Calculations on rhombohedral NaN3 with PBEsol yield a mh* (harmonic average over directions) of 2.232 m₀, an elastic constant C11 of 34.61 GPa, an elastic constant C12 of 12.63 GPa, an elastic constant C13 of 20.28 GPa and an elastic constant C33 of 94.39 GPa.
Calculations on NiAs-type NiTe in P6_3/mmc with PET-OMat-S (machine-learned potential) yield an average volume per atom of 18.4 Å3/atom. Experiment gives NiTe (P63/mmc) a volume of 18.15 Å³/atom (diffraction).
With PBEsol, we obtain for BeZnS2 in R3m (uniaxial [0001] strain of +1.5%, laterally clamped) an energy relative to the unstrained structure of 1.886 meV per atom and a tension-positive uniaxial stress of 2.613 GPa.
With PBE, we obtain for fcc Ag an average volume per atom of 17.8 Å3/atom. Experimentally, it has a volume of 16.87 Å³/atom (diffraction).